Calculated properties

HSE06 hybrid DFT predicts that GaAlN2 [P3m1] has a calculated E_g (direct) of 4.20 eV and a calculated band-gap energy (incl. SOC) of 4.19 eV.
HSE06 hybrid DFT gives Ba2SbBr [R-3m] a calculated E_g (direct) of 1.57 eV.
HSE06 hybrid DFT gives BaAg2GeTe4 [I222] a calculated E_g (direct) of 0.11 eV, a calculated band-gap energy (incl. SOC) of 0.24 eV, a density of 5.84 g/cm3 and a ΔE vs. competing phases of 8 meV per atom.
HSE06 hybrid DFT predicts that Bi2GeS4 [R3m] has a calculated E_g (direct) of 0.65 eV.
Measurements on RuGe (P213) find a band gap of 0.15 eV (B20 cubic, ceramic, electrical resistivity). HSE06 hybrid DFT gives B20 RuGe a calculated E_g (direct) of 0.71 eV and a calculated band-gap energy (incl. SOC) of 0.52 eV.
r²SCAN0 gives Sr2Si3O8 [P21/c] a calculated E_g (direct) of 7.44 eV, a density of 3.53 g/cm3 and a ΔE vs. competing phases of 22 meV per atom.
HSE06 hybrid DFT gives RbScO2 [R-3m] a calculated E_g (direct) of 5.32 eV and a calculated band-gap energy (incl. SOC) of 4.90 eV.
HSE06 hybrid DFT predicts that Lu2HgO4 [C2/m] has a calculated E_g (direct) of 3.60 eV and a calculated band-gap energy (incl. SOC) of 3.56 eV.
HSE06 hybrid DFT gives sodium tellurate(IV) (Na2TeO3) [P21/c] a calculated E_g (direct) of 4.60 eV, a calculated band-gap energy (incl. SOC) of 4.51 eV, a density of 4.18 g/cm3 and a ΔE vs. competing phases of -61 meV per atom.
HSE06 hybrid DFT gives Ca6ZrS8 [Fm-3m] a calculated E_g (direct) of 3.08 eV.
Measurements on Al2O3 (R-3c) find a band gap of 8.8 eV and a density of 3.99 g/cm³ (hexagonal, 298 K). r²SCANh predicts that alpha-aluminum(III) oxide has a calculated E_g (direct) of 8.17 eV, a density of 4.02 g/cm3 and a ΔE vs. competing phases of -336 meV per atom.
r²SCAN+U predicts that BeGa2O4 [Pnma] has a calculated E_g (direct) of 4.30 eV and a calculated band-gap energy (incl. SOC) of 4.30 eV.
HSE06 hybrid DFT gives Mg2Ga2Te5 [C2] a calculated E_g (direct) of 2.26 eV, a calculated band-gap energy (incl. SOC) of 2.01 eV, a density of 4.59 g/cm3 and a ΔE vs. competing phases of 24 meV per atom.
HSE06 hybrid DFT gives Ag2CdSnTe3S [Cm] a calculated E_g (direct) of 0.64 eV, a density of 5.68 g/cm3 and a ΔE vs. competing phases of 23 meV per atom.
In the lab, In3AlP4 (alloy, P63mc) shows a band gap of 2.05 eV (nanostructure, 300 K, cathodoluminescence). HSE06 hybrid DFT predicts that In3AlP4 [I-42m] has a calculated E_g (direct) of 2.00 eV, a calculated band-gap energy (incl. SOC) of 1.97 eV, a density of 4.24 g/cm3 and a ΔE vs. competing phases of 5 meV per atom.
HSE06 hybrid DFT predicts that LiGeSbTe3 [P3m1] has a calculated E_g (direct) of 1.19 eV.